| crystal | space group | system | functional | result | observed |
|---|---|---|---|---|---|
| orthorhombic GaAl$_{7}$ | Cmmm | zinc substituting for gallium, sublattice concentration 1/4 | revPBE+D3(BJ) | density of states within about 0.4 eV of the Fermi level 0.396 states/eV per atom | - |
| trigonal ZrSnC$_{2}$ | P3m1 | neutral missing zirconium atom (site 3 of 4), 48-atom supercell, elemental reference states | GGA-PBE | defect formation energy 8.02 eV | - |
| monoclinic In$_{2}$Ge$_{2}$O$_{7}$ | - | - | GGA-PBE | lattice constant a 6.741 Å; lattice constant b 8.991 Å; lattice constant c 5.027 Å; β of the conventional cell 102.4 ° | a = 6.647, b = 8.773, c = 4.918 Å (300 K, X-ray diffraction, on the paper's own axes) |
| monoclinic SiC | Cm | aluminum substituting for silicon (site 6 of 6), sublattice concentration 1/12 | GGA-PBEsol | lattice constant a 16.12 Å; lattice constant b 3.084 Å; lattice constant c 5.488 Å; mean distance from the doped site to its 3 nearest neighbours 1.952 Å; change in volume per atom 1.023 % | - |
| cubic Hf$_{3}$InN$_{4}$ | Pm$\bar{3}$m | - | GGA-PBEsol | density of states within about 0.4 eV of the Fermi level 0.288 states/eV per atom | - |
| tetragonal SnPbSeTe(100) | P4/nmm | film thickness 8.8 Å | GGA-PBE | electron affinity 3.78 eV | - |
| IrCoGeSi | P21 | (001) surface, 14.3 Å film | SevenNet-l3i5 (machine-learned potential) | surface energy 1.34 J/m² | - |
| hexagonal ZrMoN$_{2}$(11$\bar{2}$0) | P$\bar{6}$m2 | film thickness 4.4 Å | PET-OMAD-S (machine-learned potential) | surface energy 2.32 J/m² | - |